- KZr5Se6 in P-6m2: DFT (r2SCAN) (remark: the magnetic order is undecided) net spin moment 0.0 Bohr magnetons per atom
- rhombohedral NiAg4O in R3m, rhombohedral: DFT (r2SCAN) shear modulus G 31 GPa, modulus of elasticity in tension 84 GPa
- orthorhombic CaPb2MgTe2O12 in Cmm2, orthorhombic: hybrid DFT (HSE06) calculated minimum vertical gap between the valence and conduction bands 1.81 eV, calculated band gap with SOC 1.84 eV
- orthorhombic WIr2 in Cmcm, orthorhombic: r2SCAN, from the Fermi surface mean plasma frequency 5.58 eV
- trigonal Zn3Se2S in P3m1, trigonal, Li_Zn center: a hydrogen-like model (on r2SCAN+rVV10's band mass) (remark: a hydrogen-like estimate) dopant acceptor ionisation energy from the valence-band edge 0.10 eV, min(ET − EV, EC − ET) for the deepest defect level 0.10 eV
- TiO2-II in Pbcn, orthorhombic: r2SCAN+U mass density 4.31 g/cm³, E_hull (compound itself excluded from the hull) 6 meV atom⁻¹ [expt.: density 4.33 g/cm³ (columbite TiO2-II)]
- double perovskite Ba2CdWO6 in Fm-3m, cubic: DFT (r2SCAN) formation enthalpy -2.6 eV atom⁻¹
- tetragonal BaSnTeSe in P4/nmm, tetragonal: optB86b-vdW net spin moment 0.0 Bohr magnetons per atom
- fluorite-type MgF2: DFT (r2SCAN) mass density 3.47 g/cm³, E_hull (compound itself excluded from the hull) 155 meV atom⁻¹, cohesive energy Ec 4.84 eV atom⁻¹ [expt.: MgF2 (P42/mnm): density 3.18 g/cm³ (Irtran 1), cohesive energy 336.82 kcal/mol (single crystal, atomization enthalpy at 298.15 K)]
- hexagonal Y2Ni9B in P6/mmm, hexagonal: DFT (r2SCAN) mean atomic volume 13 Å³/atom
- Y2AlSiO5N in C2: DFT (r2SCAN) net spin moment 0.0 Bohr magnetons per atom
- Zr8Ru2N5 in P4/mmm, face: (0 0 1): DFT (r2SCAN) surface energy of the most stable (001) termination 1.29 J/m², work function of the most stable (001) termination 1.89 eV
- trigonal La3Dy3Cu2Si2S14 (11-21) surface in P3, trigonal: r2SCAN+rVV10 surface energy γ 0.9 J/m²
- monoclinic (NH4)2C4O4 in C2/m, monoclinic: r2SCAN+rVV10 mean atomic volume 9 Å³/atom [expt.: volume 9.35 Å³/atom (diffraction)]
- monoclinic InCrO3 in P21/c, monoclinic: r2SCAN+U (remark: the magnetic order is undecided) net spin moment 0.6 Bohr magnetons per atom
- tetragonal RuGaAl in P4/nmm, tetragonal: DFT (r2SCAN) calculated energy gap 0.0 eV